Calculated properties

1. LaPtP [P63/mmc]: r2SCAN ΔHf -1.55 eV per atom
2. Ba2Pd2Pb [Immm]: r2SCAN magnetic moment per atom 0.00 Bohr magnetons per atom
3. NiP4 [Pc]: r2SCAN volumetric mass density 3.74 g cm⁻³, signed distance to the hull of all other phases (positive above) 84 meV per atom, cohesive energy 3.82 eV per atom
4. RbNaMgTiO4 [I-4]: PBEsol calculated minimum direct band gap 3.87 eV
5. BaHfN2 [P63/mmc]: r2SCAN volumetric mass density 9.25 g cm⁻³, signed distance to the hull of all other phases (positive above) 157 meV per atom, cohesive energy 5.91 eV per atom
6. AlB2-type YB2 [P6/mmm]: r2SCAN+rVV10 calculated E_gap 0.00 eV [lab value: band gap 0 eV (metallic, no gap)]
7. brannerite-type MgV2O6: r2SCAN average volume per atom 11.2 Å³ per atom [lab value: volume 11.28 Å³/atom (diffraction)]
8. BiI2Br [Pnma]: r2SCAN+D4 conduction-band density of states effective mass 1.97 mₑ, minimum energy separation to the next conduction band for states near the CBM 0.00 eV, minimum directional electron effective mass 0.27 mₑ, electron effective mass in the heaviest direction 4.01 mₑ, splitting between the lowest and next conduction bands at the conduction band minimum 0.15 eV, DOS effective mass md* for holes 6.09 mₑ
9. Cd(SeCN)2 [P21/c]: r2SCAN, of the electrons alone, at long wavelengths refr. index 1.939, optical birefringence 0.289
10. Li2CdSiS4 [Pmn21]: r2SCAN maximum thickness-mode coupling k_t² for longitudinal bulk acoustic waves 2.2 %, piezoelectric charge coefficient d33 along the direction of its maximum 6.8 pC/N, maximum longitudinal piezoelectric stress coefficient 0.35 C/m2, largest transverse piezoelectric stress coefficient e31,f of a film clamped in plane 0.34 C/m2, maximum longitudinal piezoelectric voltage coefficient 96.1 mV m/N, maximum energy harvesting figure of merit e31,f²/ε 1.7 GPa
11. Hg2Zn2(SO4)3 [C2/c], no spin: r2SCAN+rVV10 average volume per atom 12.9 Å³ per atom
12. SrSnSe2 [C2/c]: r2SCAN clamped-ion permittivity ε∞ computed with the r2SCAN functional 9.01